We ran PBE on the rhombohedral ScGaO$_3$ (11$\bar{2}$0) surface (R$\bar{3}$) (7.8-Å-thick slab) and found that its electron affinity is 3.53 eV.
When the rock-salt RbCl (001) surface (Fm$\bar{3}$m) (9.8-Å-thick slab) is calculated with r2SCAN+D3(BJ), the electron affinity is 0.78 eV. In the lab, RbCl (Fm-3m) shows an electron affinity of 0.5 eV (film, photoelectric yield with synchrotron radiation).
We ran HSE06@PBE on a 2D form of 3R-WS$_2$ (R3m) (2-layer-thick film) (remark: doubtful) and found that its electron affinity is 3.51 eV.
When the trigonal CdZnSe$_2$ (11$\bar{2}$0) surface (P3m1) (4.2-Å-thick slab) is calculated with PBE, the electron affinity is 3.64 eV.
We ran HSE06+D3(BJ) on the orthorhombic Cd$_4$ZnS$_3$Se$_2$ (100) surface (Imm2) (6.2-Å-thick slab) and found that its electron affinity is 3.68 eV.
When a (001) slab of ZrTiO$_4$ (t$_{film}$ ≈ 8 Å, surface ∥ parent {001}_tet) is calculated with TPSS, the electron affinity is 3.62 eV.
We ran PBEsol on the GaP (110) surface (15.4-Å-thick slab) and found that its electron affinity is 4.30 eV. Experiment gives it an electron affinity of 3.74 eV ((110) face, photoemission ionisation energy less the band gap).
When the monoclinic Bi$_4$PO$_4$Cl (010) surface (C2/m) (7.8-Å-thick slab) is calculated with WC, the electron affinity is 3.48 eV.
We ran PBE+D3(BJ) on a sheet of Sb2Se3 (Pnma) (3 layers) and found that its electron affinity is 4.21 eV. Experiment gives Sb2Se3 (Pnma) an electron affinity of 4.15 eV.
We ran HSE06 on the orthorhombic SiSn (100) surface (Pmm2) (H-terminated 14.9 Å slab) and found that its electron affinity is 3.50 eV.
We ran PBE+rVV10L on a 2D form of 1T-HfS$_2$ (3-layer-thick film) and found that its electron affinity is 5.18 eV.
We ran PBE+D3(BJ) on a 2D form of rhombohedral In$_2$SeS (R3m) (4-layer-thick film) (remark: doubtful) and found that its electron affinity is 5.20 eV.
When a 2D form of monoclinic PtP$_2$SnSe$_6$ (C2) (1 layer thick) is calculated with PBE, the electron affinity is 4.16 eV.
We ran PBEsol on the monoclinic InGa$_3$AsPSb$_2$ (010) surface (Cm) (8.4-Å-thick slab) and found that its electron affinity is 3.99 eV.
When a (110) slab of Ca$_2$SrPBi (~9 Å thick, indexed on the ordered crystal's axes) is calculated with revPBE+D3(BJ), the electron affinity is 3.28 eV.
When the orthorhombic TiGeO$_4$ (010) surface (Cmmm) (9.8-Å-thick slab) is calculated with PBE, the electron affinity is 6.72 eV.
We ran LDA on the tetragonal Ga$_3$As$_2$P (100) surface (I$\bar{4}$m2) (6.0-Å-thick slab) and found that its electron affinity is 5.10 eV.
When a (001) slab of HfZrO$_4$ (film thickness ca. 8 Å, Miller indices {101} in the underlying tetragonal lattice, Se substitution at the outermost O positions) is calculated with PBEsol, the electron affinity is 4.97 eV.
We ran PBE on the (001) surface of cassiterite (SnO$_2$) (8.0-Å-thick slab) and found that its electron affinity is 5.81 eV. Measurements on SnO2 (P42/mnm) find an electron affinity of 4.8 eV.
We ran PW91 on the rhombohedral Al$_2$S$_3$ (10$\bar{1}$0) surface (R$\bar{3}$c) (7.0-Å-thick slab) and found that its electron affinity is 4.06 eV.
When the (110) surface of chalcopyrite CdGeAs2 (I-42d) (6.3 Å film) is calculated with LDA, the electron affinity is 4.88 eV.
We ran r2SCAN on a 2D form of GeBi$_2$Te$_4$ (+1% in-plane biaxial strain) and found that its electron affinity is 4.21 eV.
We ran PBE on the (11-20) surface of Pb4C3Ge (P3m1) (3.9 Å film) and found that its electron affinity is 4.04 eV.
When a sheet of Al2TeSe (R3m) (3 layers) is calculated with vdW-DF-cx (remark: doubtful), the electron affinity is 3.94 eV.